A (110)-oriented film of CrIr₄ (approximately 8 Å thick, {210} in cubic notation, with cobalt replacing the outermost iridium) was studied in PBEsol, where its magnetic moment equals 0.4 μ_B/atom.
A neutral zinc-on-titanium antisite (site 1 of 2) in Ti₄Pd₅Zn (P4/mmm, tetragonal) (40-atom supercell, elemental reference states) was studied in PBEsol, where its formation enthalpy equals -0.1 eV.
Within HSE06, sulfur at the selenium position in Au₃VSe₄ (P-43m, cubic) (on 1 of 16 sublattice sites) is found to have a substitution energy of 0.0 eV.
Within r2SCAN, bismuth at the lead position (site 4 of 5) in Pb₅SnSSe₅ (P1, triclinic) (on 1 of 15 sublattice sites) (remark: doubtful) is found to have a substitution energy of 1.1 eV.
The (010) face of CaAs₂ (Pnma, orthorhombic) (t_film = 9.4 Å) was studied in PET-OMAD-S (machine-learned potential), where its surface formation energy equals 0.6 J/m².
A (010)-oriented film of CdNiF₄ (~10 Å slab cut parallel to the {110} planes of the tetragonal parent structure) was studied in HSE06, where its valence band maximum below the vacuum level equals 8.5 eV.
The (010) face of MgZn₃O₄ (P2₁/m, monoclinic) (t_film = 4.5 Å) was studied in r²SCAN+D3(BJ), where its E_vac − E_CBM equals 4.6 eV.
Within PBEsol, Ta2WMo (P4/mmm) is found to have a volume of 16 A^3/atom.
Within PBEsol+DMFT, the (11-20) face of Co₃Pt₃Ni (R3m, rhombohedral) (t_film = 4.0 Å) is found to have a largest local d moment surviving at long times in the paramagnet of 1.734 Bohr magnetons, a max. instantaneous d moment of 1.979 Bohr magnetons and a m*/m_band of 3.422.
Within PBEsol, cubic perovskite BaNbO3 (Pm-3m) is found to have an average DOS within approximately ±0.4 eV of the Fermi level of 0.243 states/eV per atom.
hexagonal GaTe (P63/mmc) was studied in SCAN+rVV10, where its computed largest gap near EF equals 0.364 eV and its computed electronic gap between occupied and empty levels equals 0.364 eV. Experiment gives GaTe (P63/mmc) a smallest direct gap of 1.45 eV (film, optical transmission).
Within r²SCAN+D4, tellurium at the selenium position (next to 4 Ca) in BaCa₂MgSe₄ (Cmcm, orthorhombic) (on 1 of 16 sublattice sites) (remark: doubtful: it includes the strain energy of another functional's geometry) is found to have a substitution energy of 0.7 eV.
The (100) face of Cd₃Zn₂Se₂Te₃ (Imm2, orthorhombic) (t_film = 8.7 Å) was studied in LDA, where its valence band maximum below the vacuum level equals 5.5 eV.
Within HSE06, ruthenium at the rhodium position in Ca₂LaRh (Cmcm, orthorhombic) (on 1 of 6 sublattice sites) is found to have an average DOS within approximately ±0.4 eV of the Fermi level of 0.592 states/eV per atom.
Au substituting for Co in LaCoNi (P-6m2) (1 in 8) was studied in PBEsol, where its substitution energy equals -1.0 eV.
Within rigid-ion Morse (force field), MgCrAlO₄ spinel (Imma, orthorhombic) is found to have a Debye characteristic temperature from elastic data of 611.0 K.
Within mBEEF, TaNb₈ (I4/mmm, tetragonal) is found to have an average DOS within approximately ±0.4 eV of the Fermi level of 1.387 states/eV per atom.
Pd₃Au₈ (C2/m, monoclinic) was studied in r2SCAN, where its average DOS within approximately ±0.4 eV of the Fermi level equals 0.295 states/eV per atom.
layered alpha-LiAlO₂ was studied in DD-RSH-CAM, where its computed E_gap equals 10.4 eV.
A neutral vacancy on the oxygen sublattice (next to 1 Mo) in MoIn₂SbO₈ (Cmmm, orthorhombic) (24 atoms/cell) was studied in B3PW91 (remark: not the ground state), where its computed largest gap near EF equals 1.236 eV, its computed electronic gap between occupied and empty levels equals 1.236 eV, its total spin moment ms of the cell equals 1.999 Bohr magnetons and its highest spin magnetic moment among all atomic sites equals 0.858 Bohr magnetons.
LiMn₃S₄F₂ (P-3m1, trigonal) was studied in rVV10, where its average DOS within approximately ±0.4 eV of the Fermi level equals 0.356 states/eV per atom, its electron spin polarization in an energy window around EF equals 53.12 % and its highest spin magnetic moment among all atomic sites equals 4.011 Bohr magnetons.
Within WC, carbon at the nitrogen position (next to 2 Nb and 4 Ta) in TaNb₂N₃ (P2₁/m, monoclinic) (on 1 of 12 sublattice sites) is found to have an average DOS within approximately ±0.4 eV of the Fermi level of 0.259 states/eV per atom.
A neutral palladium-on-scandium antisite in ScPtPdZn (I-4m2, tetragonal) (32 atoms/cell) was studied in PBEsol, where its average DOS within approximately ±0.4 eV of the Fermi level equals 0.334 states/eV per atom.
Within MACE-MPA-0 (machine-learned potential), BaInTeO₆ (P312, trigonal) is found to have a formation enthalpy of -1.7 eV/atom.